Calculated properties

revPBE predicts that hexagonal AgCo [P-6m2, no. 187] (spins alternating (10-11) planes) has a volume of 15 Å³/atom.
LAK predicts that tetragonal Cu2AgTaTi [I4mm, no. 107] has a volume of 16 Å³/atom.
rev-vdW-DF2 predicts that tetragonal NbTiPb2O6 [P4/mmm, no. 123] has a volume of 13 Å³/atom.
DFT-PBE predicts that β-trisilicon tetranitride [P6_3/m, no. 176] has a volume of 11 Å³/atom. When it is measured, the volume is 10.40 Å³/atom (295 K, diffraction).
r²SCAN+D3(BJ) predicts that Hf3SSe5 [R3] (-0.5% biaxial strain in the (0001) plane) has a volume of 24 Å³/atom.
PBE+D3 predicts that fluorite-type CuAl2 [Fm-3m, no. 225] (at 10 GPa) has a volume of 14 Å³/atom. In experiments on CuAl2 (I4/mcm) at ambient pressure, the volume is 14.96 Å³/atom (diffraction).
rVV10 gives rhombohedral PdO8ICl [R3, no. 146] a volume of 15 Å³/atom.
DFT-PBE gives PtFeCo3Ni3 [P4mm] (-1% biaxial strain in the (001) plane) a volume of 12 Å³/atom.